Simulation summary

According to DFT (PBEsol), the (001) surface of Ti3O5 (Cmcm) (14.9 Å film) has a mean distance to the nearest neighbour of 1.896 Å, a distance between the film's outermost nuclei of 13.55 Å and a shortest distance between two atoms of 1.766 Å.

According to DFT-LDA, the (100) surface of InGa2As3 (Imm2) (6.1 Å film) has a mean distance to the nearest neighbour of 2.460 Å, a distance between the film's outermost nuclei of 4.679 Å and a shortest distance between two atoms of 2.412 Å.

At the MACE-MPA-0 (machine-learned potential) level, the (11-20) surface of Cd2Be2S3Te (P3m1) (3.9 Å film) shows a surface energy of 0.01 J/m².

At the PBE+D3(BJ) level, the (1 1 0) surface plane of Ag2Sr (No. 74) (10.3 Å thick film) shows a work function of 3.16 eV.

At the DFT (PBE) level, the (1 0 0) surface plane of GeIr2Si (No. 4) (14.5 Å thick film) shows a work function of 4.60 eV.

According to PBE+D3(BJ), a two-dimensional (2D) nanosheet of NbS4Sn (No. 10) (1-layer-thick film) has a cleavage energy of 0.42 J/m².

At the DFT (PBEsol) level, substitutional Pb on the Al site (Pb_Al) in zinc-blende aluminum antimonide (with 6.25% lead) shows a calculated widest gap near the Fermi level of 0.317 eV and a calculated gap between filled and empty levels of 0.000 eV. As measured, undoped AlSb (zincblende, F-43m) has a band gap of 1.62 eV.

According to PBE+D3(BJ), Mo2S3Se3W (No. 8) has a calculated smallest direct gap of 1.380 eV.

According to DFT (PBE), a neutral Fe vacancy (V_Fe) (site 1 of 2) in Fe2O6PbTi (No. 146) (40-atom simulation cell) has a net spin moment of the cell of 8 μB and a largest spin moment on one atom of 3.891 μB.

At the DFT-LDA level, a (110) slab of Al2NiRu (around 10 angstroms thick, outermost aluminum swapped out for germanium) shows a density of states within about 0.2 eV of the Fermi level of 0.351 states/eV per atom.

According to DFT (PBE), a two-dimensional (2D) nanosheet of GeSb4Se8Sn (remark: doubtful) has an electron affinity of 5.37 eV.

At the hybrid DFT (HSE06) level, a sheet of Hf2ZrSe6 (C2/m) (2 layers) shows a calculated smallest direct gap of 1.187 eV.

At the DFT-LDA level, the (0001) surface plane of rhombohedral bismuth (No. 166) (19.2 Å thick film) shows a work function of 4.39 eV. As measured, Bi (R-3m) has a work function of 4.31 eV (298 K, photoelectric).

At the DFT (PBEsol) level, a (010) film of GaAl2P3 (about 12 Å thick ({110} on the underlying cubic axes), with As for the outermost P) shows an electron affinity of 4.28 eV.

At the DFT (PBEsol) level, the (1 0 0) surface plane of dimanganese antimonide (No. 129) (9.7 Å thick film) (remark: not the ground state) shows a density of states within about 0.2 eV of the Fermi level of 1.163 states/eV per atom, a spin polarisation near the Fermi level of 8.60 % and a largest spin moment on one atom of 3.582 μB.

At the DFT (PBEsol) level, the (0001) surface of corundum V2O3 (R-3c) (4.7 Å film) shows a magnetic moment of 0.78 μB per atom.

At the SCAN level, the (11-20) surface of ZrSiC2 (R3m) (9.9 Å film) (remark: doubtful: it includes the strain energy of another functional's geometry) shows a surface energy of 1.26 J/m².

According to PBEsol+D3(BJ), the (0 0 1) surface plane of lithium gallate (No. 92) (9.6 Å thick film) has an electron affinity of 3.68 eV.

At the RPBE level, Ge2Mg3N6Si (No. 157) (remark: doubtful) shows a hole mass (harmonic mean over directions) of 0.521 m_e.

At the DFT (PBEsol) level, a neutral Sb vacancy in SrZn2Sb2 (P-3m1) (30-atom cell) shows a density of states within about 0.4 eV of the Fermi level of 0.140 states/eV per atom.

According to DFT (PBE), the (1 1 1) surface plane of gold (No. 225) (12.0 Å thick film) has a work function of 5.18 eV. Experimentally, the (111) surface of Au (Fm-3m) has a work function of 5.31 eV ((111) face).

According to DFT (PBE), a neutral Ti-on-Cu antisite (Ti_Cu) in CuTi (No. 187) (36-atom supercell, Cu-rich conditions) has a formation energy of -0.64 eV.

At the DFT-LDA level, the (110) surface of β-Sn (I41/amd) (10.5 Å film) shows a work function of 4.44 eV. Experiment gives Sn (β (white tin), I41/amd) a work function of 4.3 eV (photoelectric).

At the r²SCAN+D3(BJ) level, half-Heusler PtSnZr (remark: doubtful: it includes the strain energy of another functional's geometry) shows a formation energy of -1.16 eV per atom.